Computed values

When unstrained Si (Fd-3m) is measured, the smallest direct gap is 3.4 eV (298 K, at Γ). Within HSE06, hexagonal diamond Si (P63/mmc) (+0.75% biaxial strain in the (0001) plane) is found to have a calculated lowest direct band-gap energy E_dir of 1.580 eV.
In the lab, LaAs2 (Cc) shows a volume of 24.90 Å³/atom (295 K, diffraction). LaAs2 (P21/m) was studied in HSEsol, where its volume per atom equals 23.5 Å³/atom.
Sc3ZnAl3Si2 (P-62m) was studied in TPSS, where its N(E) within ~0.2 eV of E_F equals 0.523 states/eV per atom.
Within PBEsol, LiAgPb₂Br₆ (R3) is found to have a minimum optical phonon frequency ω_min at the Γ point (imaginary modes negative) of 36.40 1/cm, an average electronic part of the relative permittivity of 5.064, a mean long-wavelength refractive index of 2.250 and a birefringence (n_e − n_o) of -0.041.
Within r2SCAN, K4Na3LiS2Se2 (Fmm2) is found to have an average distance from Na to its 4 nearest neighbors of 2.818 Å.
Pt₃SeS₃Te₂ (P3m1) (+2.4% biaxial strain in (0001), no Poisson relaxation) was studied in r2SCAN+D3(BJ), where its ⟨d_NN⟩ equals 2.537 Å, its shortest Te nearest-neighbour distance equals 2.629 Å and its maximum first-shell bond length around tellurium equals 2.630 Å.
CsRbCaBrI₃ (Imm2) was studied in MS-B86bl, where its calculated band gap equals 4.57 eV.
Within r2SCAN+D3(BJ), HfSnSe₃Te (P3m1) is found to have an elastic stiffness coefficient c33 of 31.54 GPa, an elastic stiffness coefficient c44 of 9.30 GPa and a polycrystalline Poisson's ratio ν (Hill average) of 0.240.
Mg₂Zn₃SSe₄ (R3m) was studied in HSE06, where its calculated lowest direct band-gap energy E_dir equals 2.782 eV.
Within HSE06, Ta₂Au₃ (P4/nmm) is found to have a volume per atom of 17.4 Å³/atom.
BaAu2In (R-3m) was studied in r2SCAN, where its ρ equals 9.645 g/cc, its ⟨d_NN⟩ equals 2.986 Å, its unit cell dimension a equals 4.791 Å, its c equals 16.79 Å and its average of the 10 shortest interatomic distances from the Au site equals 3.161 Å.
K2NiF4-type Ca₂SiO₄ was studied in PBEsol (remark: without LO-TO splitting), where its highest Γ-point phonon frequency equals 737 1/cm.
Within RPA@r2SCAN, TiMoSb (I4mm) is found to have a ΔH_f of -0.22 eV atom⁻¹.
Within LDA, TaW₂C₂ (Immm) is found to have a ΔH_f of -0.23 eV atom⁻¹.
Within MACE-MPA-0 (machine-learned potential), TiNb₂Mo₃ (Cmm2) ((100)-plane biaxial strain: +2.4%) is found to have a volume per atom of 17.3 Å³/atom.
LiCuGa2Se4 (I-42m) (on the lattice of LiCuAl2Se4) was studied in r2SCAN (remark: without LO-TO splitting), where its highest Γ-point phonon frequency equals 387 1/cm.
Within revTPSS, Be₃Hg₂ZnTe₆ (P3m1) (remark: doubtful: it includes the strain energy of another functional's geometry) is found to have a ΔH_f of -0.19 eV atom⁻¹.
Within mBEEF, CoAlSi (P2₁/m) is found to have a calculated band gap of 0.00 eV.
Ag₄Zn₂Al (I4/mmm) was studied in PBEsol, where its volume per atom equals 16.8 Å³/atom.
Sc3BC3 (P4/mmm) was studied in PBEsol, where its volume per atom equals 12.0 Å³/atom.
Within HSE06, InMoO₄F (C2/m) is found to have a calculated lowest direct band-gap energy E_dir of 5.571 eV.
V2Si (I4/mcm) was studied in SevenNet-l3i5 (machine-learned potential), where its ΔH_f equals -0.43 eV atom⁻¹.
Within PBEsol, AgZn₂GaSe₄ (I4̄2m) ([110] axis strained uniaxially by -1.2%) is found to have a volume per atom of 23.2 Å³/atom.
Y3ScO6 (R-3) (-2% uniaxial strain along [11-20]) was studied in PBEsol (remark: without LO-TO splitting), where its highest Γ-point phonon frequency equals 639 1/cm.
YW₂Si₂C (P4/mmm) was studied in SevenNet-l3i5 (machine-learned potential), where its volume per atom equals 15.7 Å³/atom.
Within SevenNet-l3i5 (machine-learned potential), In₆P₂AsSb₃ (P3m1) is found to have a minimum optical phonon frequency ω_min at the Γ point (imaginary modes negative) of 20.94 1/cm.
Pb2LaTaO6 (R-3) was studied in PBEsol, where its m_e* equals 0.46 m_0.
Within MS2, MnNiPdSe6 (P312) (remark: not the ground state) is found to have a N(E) within ~0.2 eV of E_F of 0.298 states/eV per atom, a spin polarisation near the Fermi level of 16.72 % and a maximum site-projected spin moment of 2.991 μB.
L12 TiPd₃ ([111] axis strained uniaxially by +1.5%) was studied in r2SCAN, where its E_strained − E_unstrained equals 2.948 meV atom⁻¹ and its uniaxial stress (+ tensile, − compressive) equals 4.248 GPa.
WRh₂Cu (I4/mmm) was studied in PBEsol, where its ρ(300 K) equals 9.3 uOhm cm.
When Zn2SiO4 (R-3) is measured, the volume is 12.46 Å³/atom (diffraction). Within MACE-MPA-0 (machine-learned potential), Zn₂SiO₄ (Cmmm) is found to have a volume per atom of 10.1 Å³/atom.
Within HSE06, Li₉NTe₃ (Pm3̄m) is found to have a calculated band gap of 2.69 eV.